{"compound": "Ca2CuO3 (dicalcium cuprate)", "space_group": "Immm, orthorhombic", "measured": "volume 12.56 Å³/atom (diffraction)", "method": "BLYP", "V/N [A^3/atom]": 13}
{"compound": "CdHgSBr", "space_group": "Cmmm, orthorhombic", "method": "DFT-PBEsol", "V/N [A^3/atom]": 27}
{"compound": "VMoO5 (vanadyl molybdate)", "space_group": "P4/n, tetragonal", "measured": "volume 13.30 Å³/atom (diffraction)", "method": "HSEsol", "V/N [A^3/atom]": 13}
{"compound": "LaAgSb2", "space_group": "P4/nmm", "method": "DFT-r2SCAN", "V/N [A^3/atom]": 27}